Simulation summary

When Pt2Si (I4/mmm) (+2.4% biaxial strain in the (110) plane) is calculated with DFT (PBEsol), the volume is 15.8 Å³ per atom. Measurements on unstrained Pt2Si (I4/mmm) find a volume of 15.49 Å³/atom (diffraction).